First-principles data

Formula; Space group; Case; observed; Functional; Remark; Result
GeSi2N4; Imma; -; -; PET-MAD-S 1.6+D3(BJ) (machine-learned potential); -; formation energy from the elements -0.82 eV atom⁻¹
Ga4Sb3Bi; Cm; -; -; PBEsol; -; average volume per atom 29.3 Å³/atom
WCo3Si8; Cmmm; -; -; GFN1-xTB (tight binding); doubtful: it relaxed to a cell whose proportions differ from the given one's by over 8%; "shear modulus (VRH average) 30.96 GPa; VRH Young's modulus 87.21 GPa"
KScBr4; Cmmm; -; -; PBE0; -; calculated lowest direct bandgap 4.525 eV
AuCu3-type YIn3; Pm-3m; -; -; LDA (VWN); doubtful; "DOS within ~0.2 eV of EF 0.466 states/eV per atom; average vF 6.412 10⁵ m/s"
TlIn; R-3m; -; -; PBEsol; -; DOS within ~0.4 eV of EF 0.539 states/eV per atom
Y2InPb5 intermetallic; I4/mmm; -; -; PBE; -; average volume per atom 28.7 Å³/atom
ordered GaSe0.75S0.25; P3m1; -; -; rev-vdW-DF2; -; calculated lowest direct bandgap 0.730 eV
SnReS2Se2; P3m1; -; -; optB88-vdW; -; DOS within ~0.2 eV of EF 0.508 states/eV per atom
Al3GaN4; Pm-3m; +2.25% biaxial strain in the (001) plane, other dimensions held; Al0.75Ga0.25N (alloy, wurtzite, P63mc): band gap 5.25 eV (film, 300 K, deep-UV photoluminescence); GW (G0W0 from PBEsol); -; calculated lowest direct bandgap 3.024 eV
sinoite (Si2N2O); -; ε_[001] = -1%, uniaxial; unstrained Si2N2O (Cmc21): volume 11.81 Å³/atom (diffraction); PET-OMat-S (machine-learned potential); -; average volume per atom 12.1 Å³/atom
InGa3TeSe3; P3m1; +1.5% equibiaxial strain in (0001); -; PBE+D3(BJ); -; lowest zone-centre optic mode frequency (negative when imaginary) 18.70 1/cm
Nb2Mo2Ge3Si5; Amm2; -; -; r2SCAN; -; average volume per atom 14.6 Å³/atom
Li2TaSbO6; R3; at 12 GPa; -; vdW-DF-cx; -; average volume per atom 9.9 Å³/atom
HfV3O8; Pm; -; -; LDA+U; -; net magnetization 0.25 Bohr magnetons per atom
ordered Cd0.5Zn0.5O; P3m1; at p = 10 GPa; -; AM05; without LO-TO splitting; top zone-centre optical mode 608 1/cm